GGA-PBE gives a Pb-for-In substitution in Al$_3$InN$_4$ (#221) (sublattice concentration 1/4) a unit-cell parameter a of 4.327 Å, an average of the 6 shortest interatomic distances from the doping site of 2.216 Å and a ΔV/V (per-atom volumes) of 2.968 %.
GGA-PBE predicts that Na2PdH4 (I4/mmm) has a unit-cell parameter a of 5.332 Å, a c-axis lattice parameter of 6.604 Å, a density ρ of 2.767 g cm⁻³, an average nearest-neighbor distance of 1.899 Å and an average distance from Na to its 8 nearest neighbors of 2.517 Å.
GGA-PBE gives CuGaTe2 (R-3m) a unit-cell parameter a of 4.024 Å, a c-axis lattice parameter of 19.69 Å, a density ρ of 7.007 g cm⁻³, an average nearest-neighbor distance of 2.812 Å and a minimum distance between any two atoms of 2.777 Å. As measured, CuGaTe2 (chalcopyrite, I-42d) has a density of 5.99 g/cm³.
GGA-PBEsol gives SiO$_2$ (#33) a unit-cell parameter a of 5.101 Å, a unit-cell edge length b of 7.067 Å and a c-axis lattice parameter of 5.060 Å.
GGA-PBE predicts that a Ba-for-Cs substitution in alpha-CsCl (#221) (25% Ba-doped) has a unit-cell parameter a of 4.128 Å, an average of the 8 shortest interatomic distances from the doping site of 3.575 Å and a ΔV/V (per-atom volumes) of -5.122 %.
GGA-PBE gives WMoN$_2$ (#25) a unit-cell parameter a of 2.869 Å, a unit-cell edge length b of 2.878 Å and a c-axis lattice parameter of 4.976 Å.
r²SCAN predicts that Al substituting for Si (next to 4 Si) in Si4Ge3Sn (P3m1) (6.25% Al) has a unit-cell parameter a of 3.986 Å, a c-axis lattice parameter of 13.27 Å, an average of the 4 shortest interatomic distances from the doping site of 2.438 Å and a ΔV/V (per-atom volumes) of 0.655 %.
GGA-PBEsol predicts that Ga$_3$AlN$_4$ (#6) has a unit-cell parameter a of 5.141 Å, a unit-cell edge length b of 3.164 Å and a c-axis lattice parameter of 5.476 Å.
GGA-PBEsol gives a (110) film of LaSe (about 8 Å thick) a unit-cell parameter a of 4.257 Å, a unit-cell edge length b of 6.020 Å, an average nearest-neighbor distance of 2.952 Å and a geometric thickness (center to center of the outermost atoms) of 6.543 Å.
GGA-PBE predicts that LiNaAg$_2$O$_2$ (#15) has a unit-cell parameter a of 11.24 Å, a unit-cell edge length b of 6.014 Å and a c-axis lattice parameter of 5.833 Å.
r²SCAN gives HfZr$_3$O$_8$ (#121) a unit-cell parameter a of 5.081 Å, a c-axis lattice parameter of 10.43 Å, a density ρ of 7.157 g cm⁻³ and an average nearest-neighbor distance of 2.064 Å.
GGA-PBE predicts that InGaAlN$_3$ (#8) has a unit-cell parameter a of 12.21 Å, a unit-cell edge length b of 3.289 Å and a c-axis lattice parameter of 7.841 Å.
GGA-PBE gives Mg substituting for Co in NiCo2S4 (I41/amd) (1 in 8) a unit-cell parameter a of 6.688 Å, a c-axis lattice parameter of 9.419 Å, an average of the 6 shortest interatomic distances from the doping site of 2.457 Å and a ΔV/V (per-atom volumes) of 3.344 %.
r²SCAN gives Ir$_3$In (#221) a unit-cell parameter a of 3.961 Å.
PBE+D3(BJ) gives a P-for-S substitution in Pt$_3$SSe$_5$ (#156) (sublattice concentration 1/4) a unit-cell parameter a of 3.739 Å, a c-axis lattice parameter of 14.31 Å, an average of the 3 shortest interatomic distances from the doping site of 2.436 Å and a ΔV/V (per-atom volumes) of -0.330 %.
r2SCAN+D3(BJ) predicts that a Zn-for-Al substitution (site 5 of 8) in Al$_8$Se$_5$S$_3$ (#156) (sublattice concentration 1/24) has a unit-cell parameter a of 3.688 Å, a c-axis lattice parameter of 31.96 Å, an average of the 4 shortest interatomic distances from the doping site of 2.440 Å and a ΔV/V (per-atom volumes) of -0.705 %.
GGA-PBEsol predicts that Si substituting for In in InN (F-43m) (1 in 16) has a unit-cell parameter a of 4.941 Å, an average of the 4 shortest interatomic distances from the doping site of 1.800 Å and a ΔV/V (per-atom volumes) of -2.855 %.
GGA-PBEsol predicts that a Hg-for-Al substitution in InGa$_2$AlSb$_4$ (#25) (in-plane biaxial strain of -1.6%, (001)-oriented ({001} in the tetragonal setting), 1 of 4 sites doped) has a unit-cell parameter a of 4.333 Å, a unit-cell edge length b of 4.337 Å, a c-axis lattice parameter of 12.74 Å, an average of the 4 shortest interatomic distances from the doping site of 2.747 Å and a ΔV/V (per-atom volumes) of 0.845 %.
GGA-PBEsol gives TaWC$_2$ (#187) a unit-cell parameter a of 3.643 Å and a c-axis lattice parameter of 4.313 Å.
GGA-PBE gives SrAg$_2$Si$_2$ (#139) a unit-cell parameter a of 4.418 Å, a c-axis lattice parameter of 10.52 Å, a density ρ of 5.816 g cm⁻³, an average nearest-neighbor distance of 2.663 Å and a minimum distance between any two atoms of 2.342 Å. Experimentally, it has a = 4.38, c = 10.48 Å (diffraction) and a density of 5.94 g/cm³ (ThCr2Si2 type, X-ray density, X-ray diffraction).
GGA-PBEsol predicts that Ni2In3 (P-3m1) has a unit-cell parameter a of 4.347 Å, a c-axis lattice parameter of 5.278 Å, a density ρ of 8.879 g cm⁻³, an average nearest-neighbor distance of 2.613 Å and a minimum distance between any two atoms of 2.612 Å. Measurements on it find a = 4.39, c = 5.3 Å (δ', D5_13).
GGA-PBEsol predicts that a (001)-cut slab of TaC (~9 Å thick) has a unit-cell parameter a of 3.142 Å, an average nearest-neighbor distance of 2.126 Å and a geometric thickness (center to center of the outermost atoms) of 6.769 Å.
GGA-PBE gives Ba$_2$SrTi$_3$O$_9$ (#8) a unit-cell parameter a of 9.895 Å, a unit-cell edge length b of 5.674 Å and a c-axis lattice parameter of 6.952 Å.
GGA-PBE gives Sc$_4$AlN$_5$ (#166) a unit-cell parameter a of 3.142 Å and a c-axis lattice parameter of 38.32 Å.